Computed values

r2SCAN run on Ag2Cd2In2TeSe5 (P1) finished: lowest optical-branch frequency at the BZ center (negative for an imaginary mode) = 26.87 cm-1
AM05 run on SrCuP (F-43m) (remark: doubtful: the gap is so narrow that the bands may be inverted) finished: harmonic average of the effective mass of holes over crystal directions = 0.208 m_e
r2SCAN+D3(BJ) run on TaWMo2S8 (P3m1), +1.5% equibiaxial strain in (0001) finished: DOS within ~0.4 eV of EF = 0.179 states/eV per atom, energy relative to the unstrained structure = 7.183 meV/atom, average of the two in-plane principal stresses (tension taken as positive) = 4.167 GPa
r2SCAN run on Pt2CuAl (I4/mmm) finished: cell parameter a = 4.001 angstrom, unit cell dimension c = 6.876 angstrom, crystallographic density Dx = 14.50 g/cm³, average nearest-neighbor distance = 2.638 angstrom, minimum distance from Pt to any other atom = 2.638 angstrom
r2SCAN run on ordered MnS0.75Se0.25 (Cm) (remark: not the ground state) finished: maximum local spin moment = 4.496 Bohr magnetons
PET-OMAD-S (machine-learned potential) run on CsCdP (P63/mmc) finished: volume per atom = 32 Å³/atom
r2SCAN run on Mg3Ru (P63/mmc) finished: DOS within ~0.2 eV of EF = 0.562 states/eV per atom
PBEsol run on Ba3Sc2Cu2O5Se2 (I4/mmm) (remark: doubtful: the cell is unstable against strain in DFT) finished: elastic constant C11 = 175.5 GPa, elastic constant C12 = 82.46 GPa, elastic constant C13 = 60.24 GPa, elastic constant C33 = 101.7 GPa, elastic constant C44 = -24.93 GPa
HSEsol+SOC run on TiPtPd2 (P4/mmm) (remark: without LO-TO splitting) finished: maximum zone-center phonon frequency (no LO-TO splitting) = 226 cm-1
r2SCAN+rVV10 run on Li2RuBr6 (R-3) finished: E_form = -1.2 eV/atom
LDA run on ordered GeS0.5Se1.5 (C2) (remark: without LO-TO splitting) finished: maximum zone-center phonon frequency (no LO-TO splitting) = 366 cm-1
LDA run on ZrNb (P4/nmm) finished: computed energy band gap = 0.0 eV
HSEsol run on Co2RhNi3Cd6 (Immm) finished: computed energy band gap = 0.0 eV
WC run on CrAu3 (Pm-3m) finished: DOS within ~0.2 eV of EF = 0.382 states/eV per atom, Fermi velocity averaged over the Fermi surface = 5.838 10⁵ m/s, spin polarization near EF = -6.06 %, maximum local spin moment = 3.857 Bohr magnetons
r2SCAN run on ordered Hf1.5Zr0.5Al (P-3m1) finished: E_form = -0.3 eV/atom
BEEF-vdW run on IrB (I41md) finished: out-of-plane (c-axis) ρλ product = 13.34 10⁻¹⁶ Ω m²
BEEF-vdW run on Ni2AuCd (P4/mmm) (remark: without LO-TO splitting) finished: maximum zone-center phonon frequency (no LO-TO splitting) = 206 cm-1
PBEsol run on Y2SiSe (P4/mmm) finished: B0 = 79 GPa
PBEsol run on Cs2KLaCl6 (Fm-3m) (remark: without LO-TO splitting) finished: maximum zone-center phonon frequency (no LO-TO splitting) = 275 cm-1
LDA run on KLuO2 (P63/mmc), lattice fixed to that of KYO2 finished: computed energy band gap = 3.5 eV
PBEsol run on ScAgGaSn (Pmmm) finished: volume per atom = 19 Å³/atom
PBEsol run on BaSrSn2Te4 (P2/m) finished: E_form = -1.0 eV/atom
PBEsol run on calcium pyroniobate (C2/m) finished: VRH shear modulus G = 29.80 GPa, polycrystalline Young's modulus (Hill) = 80.64 GPa, Hill-averaged Poisson ratio = 0.353, vL (polycrystal) = 6.031 km s⁻¹, polycrystalline transverse sound velocity = 2.873 km s⁻¹, Debye temperature from elastic constants = 383.4 K
SCAN run on Co2PtPdSi2 (P4mm), uniaxially strained by +2.25% along [110] finished: DOS within ~0.2 eV of EF = 0.653 states/eV per atom
r2SCAN run on Ba3Au2Zn2As4 (P-3m1) finished: cell parameter a = 4.479 angstrom, unit cell dimension c = 16.66 angstrom, crystallographic density Dx = 7.095 g/cm³, average nearest-neighbor distance = 2.784 angstrom, shortest As nearest-neighbour distance = 2.544 angstrom, longest As–X distance (X = first-shell neighbor) = 2.672 angstrom
HSE06 run on CsKLi2ZrSe4 (P2) (remark: doubtful: it includes the strain energy of another functional's geometry) finished: mixing enthalpy with respect to C222 Cs2Li2ZrSe4 and C222 K2Li2ZrSe4 = 2.207 meV/atom
PBEsol run on ZrRuAl (Cmcm) (remark: without LO-TO splitting) finished: maximum zone-center phonon frequency (no LO-TO splitting) = 422 cm-1
r2SCAN run on YScO2 (R-3m) finished: cell parameter a = 3.559 angstrom, unit cell dimension c = 18.28 angstrom, crystallographic density Dx = 4.121 g/cm³, average nearest-neighbor distance = 2.085 angstrom, mean nearest-neighbour (NN) distance of yttrium for a coordination number of 6 = 2.300 angstrom
HSE06 run on LaAgMgGa4 (P4/mmm) finished: lowest optical-branch frequency at the BZ center (negative for an imaginary mode) = 52.09 cm-1
HSE06 run on ZnV2O6 (C2) (remark: doubtful: this method may have relaxed the cell to another structure than the given one) finished: computed direct gap Eg,dir = 4.126 eV; vs measured: ZnV2O6 (C2/m): smallest direct gap = 2.6 eV (powder, diffuse reflectance)
PBEsol run on Ti3Ir2NiAl3 (P-62m), +3% equibiaxial strain in (0001) finished: lowest optical-branch frequency at the BZ center (negative for an imaginary mode) = 85.71 cm-1
PET-OMat-S (machine-learned potential) run on Pb4SnSe3Te2 (R3m) finished: volume per atom = 32 Å³/atom